compound; symmetry; case; theory; remark; volume [Å³/atom]; measured
Cu2S4SnZn; Ama2, orthorhombic; -; PET-OMat-S (machine-learned potential); -; 21; Cu2S4SnZn (I-4): volume 20.02 Å³/atom (293 K, diffraction)
Cs3NbO4; Imm2; +1.5% biaxial strain in the (001) plane; r2SCAN; -; 27; -
Ta4W; I4/m, tetragonal; -; LDA; -; 17; -
GeLa4Si3; Pmm2, orthorhombic; -; PET-MAD-S 1.6 (machine-learned potential); -; 26; -
CaIrS6Sr2; P21/c, monoclinic; -; optB88-vdW; -; 23; -
CrMoNi2Ti4; P4/mmm, tetragonal; -; r2SCAN; doubtful: the cells may be in different spin or electronic states, so their differences needn't come from the stated change; 14; -
C26H16O2; P21/c, monoclinic; at 1 GPa; r2SCAN+D3(BJ); -; 9; C26H16O2 (P21/c) at ambient pressure: volume 10.26 Å³/atom (296 K, diffraction)
Xe; P63/mmc, hexagonal; at 8 GPa; PBEsol+D3; -; 35; -
GeLiPdSc; P-43m, cubic; (111)-plane biaxial strain: -0.5%; PBEsol; -; 16; -
Au3C6N6NaPd; P312, trigonal; -; r2SCAN; -; 17; -
Al3As2GaP2; Amm2, orthorhombic; (010)-plane biaxial strain: -0.8%; HSE06; -; 21; -
CoPu2; P-62m, hexagonal; -; PBEsol; -; 19; -